First-principles data

Compound & Space group & System & Method & Result & measured \\
\hline
Al8NAs4Sb3 & P3m1, #156 & at 1 GPa & DFT-PBEsol & DOS near EF (about ±0.4 eV) 0.087 states/eV per atom & - \\
Cs2AgCrCl6 & P-3m1, #164 & +1% uniaxial strain along [11-20] & DFT (LDA) & net spin moment 0.30 μB per atom & - \\
La2Ni2Ga3Al & Amm2, #38 & - & MACE-MPA-0 (machine-learned potential) & lowest optical-branch frequency at the BZ center (negative for an imaginary mode) 62.51 1/cm & - \\
Mn3AsF12 & Im-3m, #229 & - & DFT-r2SCAN & largest local spin magnetic moment μ_spin 4.370 Bohr magnetons & - \\
In2TeSe & R3m, #160 & -4.5% biaxial strain in the (0001) plane, other dimensions held & PBE0@PBE & calculated band-gap energy 1.76 eV & - \\
CuAl2-type CrSb2 & I4/mcm & spins alternating (100) planes & rSCAN & net spin moment 0.00 μB per atom & CrSb2 (I4/mcm): saturation moment per atom = 0.4 μB (saturation moment) \\
Si3P4 & P63/m, #176 & - & DFT-PBE & bulk modulus K 76 GPa & - \\
BaSrHf2O6 & P4/mmm, #123 & - & DFT (LDA) & calculated Eg (direct) 3.708 eV & - \\